formula & space group & system & functional & remark & bulk modulus [GPa] & experiment \\
\hline
FePdNi6 & P4/mmm & - & PET-OMat-S (machine-learned potential) & - & 187 & - \\
L12 PtFe3 & Pm-3m & - & PBE & - & 174 & - \\
SnSi5C6 & P31m & - & GFN1-xTB (tight binding) & - & 193 & - \\
Ga3P2Sb & I-4m2 & on the lattice of Ga3As2Sb & PBEsol & - & 47 & - \\
ZrGeSi4N8 & Pm & - & GFN1-xTB (tight binding) & doubtful: the cell is unstable against strain in DFT & 126 & - \\
intermetallic TiMoNi3Al3 & R3m & - & PET-OMat-S (machine-learned potential) & - & 151 & - \\
gallium aluminum arsenide (GaAlAs2) & R3m & on the lattice of GaAlP2 & LDA & - & 113 & - \\
Cd2SeTe & P3m1 & - & r2SCAN & - & 45 & - \\
ruthenium cobalt silicide (RuCo3Si8) & Cmmm & - & GFN1-xTB (tight binding) & - & 161 & - \\
In2AsSb & Pmn2_1 & - & PET-OMat-S (machine-learned potential) & - & 42 & - \\
intermetallic Sr2Hg4CdTl & R-3m & - & PET-OMAD-S (machine-learned potential) & - & 39 & - \\
indium gallium antimonide (InGaSb2) & P3m1 & - & PBEsol & - & 46 & - \\
wurtzite InP & P63mc & - & GFN1-xTB (tight binding) & - & 68 & InP (F-43m): bulk modulus = 72.5 GPa \\
Al3P2As & P3m1 & - & PBE & - & 77 & - \\
wurtzite aluminum arsenide & - & - & GFN1-xTB (tight binding) & - & 67 & AlAs (cubic, F-43m): bulk modulus = 78 GPa \\
intermetallic LaPdIn & P-62m & - & MACE-MPA-0 (machine-learned potential) & - & 65 & - \\
SiTeO4 & Cmmm & - & MACE-MPA-0+D3(BJ) (machine-learned potential) & - & 226 & - \\
PbSiGe2 & P3m1 & - & PET-OMAD-S (machine-learned potential) & - & 54 & - \\
Sn2Pb5Si & P3m1 & - & PET-OMat-S (machine-learned potential) & - & 31 & - \\
rubidium calcium zinc fluoride (Rb2CaZnF6) & P4/mmm & - & PET-MAD-S 1.6 (machine-learned potential) & - & 63 & - \\
TiHfCN & P4/mmm & - & PBE & - & 258 & - \\
silver iodide (Ag2I3) & R-3c & - & PET-OMAD-S (machine-learned potential) & - & 35 & - \\
gold & - & - & r2SCAN+rVV10 & - & 166 & bulk modulus = 173 GPa \\
CsCl-type MgY & - & started as CsCl type & MEAM (force field) & - & 45 & bulk modulus = 42 GPa (Voigt average from measured stiffnesses) \\
Mg2Cl3Br & P3m1 & - & LDA & - & 28 & - \\
MnZn & Pm-3m & - & LDA & - & 167 & - \\
rutile tungsten dioxide & P4_2/mnm & - & PBE & - & 290 & - \\
aluminum phosphide & Pa-3 & on the lattice of AlAs & PBEsol & - & 49 & unstrained AlP (F-43m): bulk modulus = 95 GPa \\
Ge7C3 & Imm2 & - & SevenNet-l3i5 (machine-learned potential) & doubtful: it relaxed to a cell whose proportions differ from the given one's by over 8% & 85 & - \\
Al4Se3S & P3m1 & - & PET-OMAD-S+D3(BJ) (machine-learned potential) & - & 39 & - \\
CdGeNAs & P3m1 & - & PET-OMat-S (machine-learned potential) & - & 66 & - \\
B1 lanthanum phosphide & - & - & PBEsol & - & 78 & bulk modulus = 67 GPa \\